| crystal | space group | system | method | remark | result | observed |
|---|---|---|---|---|---|---|
| Ag<sub>2</sub>CoW | Cmcm | - | DFT-HSE06 | doubtful: it includes the strain energy of another functional's geometry | formation energy 0.96 eV/atom | - |
| Bi<sub>2</sub>OZn<sub>4</sub> | I4/mmm | - | MACE-MPA-0 (machine-learned potential) | - | lowest optical phonon at the zone centre (negative if imaginary) -53.03 cm⁻¹ | - |
| Ge<sub>4</sub>Pt<sub>3</sub>Si | Pm | - | PET-OMat-S (machine-learned potential) | - | bulk modulus 108 GPa | - |
| MoCo3Si4 | R3 | +3% biaxial strain in the (10-10) plane | DFT-PBEsol | - | volume 12.1 Å³/atom | - |
| Pd<sub>10</sub>S<sub>7</sub>Se | P1 | +2% uniaxial deformation along [010] | DFT-r2SCAN | - | lattice constant a 4.402 Å; lattice constant b 6.623 Å; lattice constant c 10.84 Å; density 7.365 g/cm³; mean distance to the nearest neighbour 2.351 Å; shortest distance from Pd to its first shell of neighbours 2.319 Å | - |
| epsilon-Cu<sub>3</sub>Sn | Pmmn | -1.2% uniaxial deformation along [010] | DFT-r2SCAN | - | calculated band gap 0.00 eV | unstrained Cu3Sn (Cmcm): band gap = 0 eV (metallic, no gap) |
| BaInO<sub>6</sub>SrV | F-43m | - | DFT-r2SCAN | - | volume 13.1 Å³/atom | - |
| β-vanadium(V) oxide | - | - | rev-vdW-DF2 | - | calculated smallest direct gap 1.681 eV | V2O5 (Pmmn): smallest direct gap = 2.3 eV (powder, diffuse reflectance) |
| RuV<sub>7</sub> | I4/mmm | - | TASK | - | density of states within about 0.2 eV of the Fermi level 1.036 states/eV per atom | - |
| HfS<sub>6</sub>Zr<sub>2</sub> | P-3m1 | - | DFT-r2SCAN | - | density 5.244 g/cm³; mean distance to the nearest neighbour 2.555 Å; lattice constant a 4.702 Å; lattice constant c 9.151 Å; mean distance from the S site to its 4 nearest neighbours 2.708 Å | - |
| MoCo7 | P-6m2 | - | DFT-PBEsol | - | formation energy 0.02 eV/atom | - |
| 36H-silicon carbide | - | +1.5% uniaxial deformation along [0001] | r2SCAN+D4 | - | mean electron effective mass 0.52 m_e | unstrained SiC (phase not stated): electron mass = 0.6 m_e |
| CdPb<sub>2</sub>SSnTe<sub>3</sub> | Pm | - | PET-MAD-S 1.6 (machine-learned potential) | - | shear modulus (Hill average) 16.08 GPa; Young's modulus (Hill average) 41.84 GPa; Poisson's ratio (Hill average) 0.301; longitudinal speed of sound in a polycrystal 2.829 km/s; transverse speed of sound in a polycrystal 1.510 km/s; elastic Debye temperature 159.5 K | - |
| YInOSe2 | P4/nmm | - | DFT-r2SCAN | - | elastic constant C33 123.2 GPa; elastic constant C44 23.44 GPa; Poisson's ratio (Hill average) 0.302; longitudinal speed of sound in a polycrystal 4.597 km/s; transverse speed of sound in a polycrystal 2.446 km/s; elastic Debye temperature 293.8 K | - |
| Zr2Fe2Ir4CoNi3Ga4 | Fmm2 | - | mBEEF | - | net magnetic moment 0.54 μB/atom | - |
| cubic cesium silver bismuth chloride | - | biaxially strained by -2.25% in the (001) plane | DSH | - | calculated smallest direct gap 4.902 eV | - |
| Cd<sub>3</sub>MgSe<sub>3</sub>Te | Pmm2 | - | DFT-r2SCAN | - | volume 23.8 Å³/atom | - |
| K<sub>4</sub>O<sub>5</sub>W | I4 | - | DFT-PBEsol | - | volume 17.5 Å³/atom | - |
| C<sub>2</sub>Cu<sub>2</sub>Sn | Imm2 | - | rev-vdW-DF2 | - | density of states within about 0.2 eV of the Fermi level 0.346 states/eV per atom | - |
| CrFrS<sub>2</sub> | R-3m | FM configuration | DFT-PBEsol | - | net magnetic moment 0.75 μB/atom | - |
| CoCr<sub>6</sub>Nb<sub>2</sub>NiTa<sub>2</sub> | P2/m | - | MACE-MPA-0 (machine-learned potential) | - | bulk modulus 206 GPa | - |
| half-Heusler MnNiSb | - | biaxially strained by +1.5% in the (001) plane | DFT (LDA) | - | net magnetic moment 1.33 μB/atom | unstrained MnNiSb (F-43m): saturation moment per atom = 1.283 μB |
| KScTi2O6 | P4/mmm | at 6 GPa | AM05 | - | calculated smallest direct gap 1.852 eV | - |
| Fe<sub>6</sub>GaMg | P4/mmm | - | DFT-r2SCAN | - | net magnetic moment 1.89 μB/atom | - |
| S<sub>2</sub>SeZn<sub>3</sub> | P6<sub>3</sub>mc | at 2 GPa | DFT-HSE06 | - | calculated band gap 2.90 eV | - |
| C<sub>2</sub>FeMgO<sub>6</sub> | R-3 | - | DFT-r2SCAN | - | volume 9.4 Å³/atom | - |
| AlCr<sub>3</sub>Mn<sub>2</sub>S<sub>8</sub> | R-3m | - | DFT-PBEsol | doubtful: the gap is so narrow that the bands may be crossed or inverted | calculated band gap 0.03 eV | - |
| C<sub>6</sub>H<sub>18</sub>Si<sub>2</sub>Po | C2/c | - | PET-MAD-S 1.6+D3(BJ) (machine-learned potential) | - | lowest optical phonon at the zone centre (negative if imaginary) 28.12 cm⁻¹ | - |
| Pd4Cu3Ga | Pmmm | - | rMS-RPBEl | - | density of states within about 0.4 eV of the Fermi level 0.269 states/eV per atom | - |
| Mn2FeCoN4 | I-4 | - | PBEsol+DMFT | - | largest lasting moment of a d shell in the paramagnet 0.810 μB; largest instantaneous moment of a d shell 2.089 μB; mass enhancement of the quasiparticles 1.786 | - |
| Hf<sub>3</sub>N<sub>7</sub>Ru<sub>4</sub> | C2/m | - | DFT-r2SCAN | - | density of states within about 0.4 eV of the Fermi level 0.537 states/eV per atom | - |
| C<sub>38</sub>H<sub>22</sub> | P2<sub>1</sub>/c | at 0.5 GPa | rVV10 | - | volume 9.9 Å³/atom | C38H22 (P21/c) at ambient pressure: volume = 10.64 Å³/atom (173 K, diffraction) |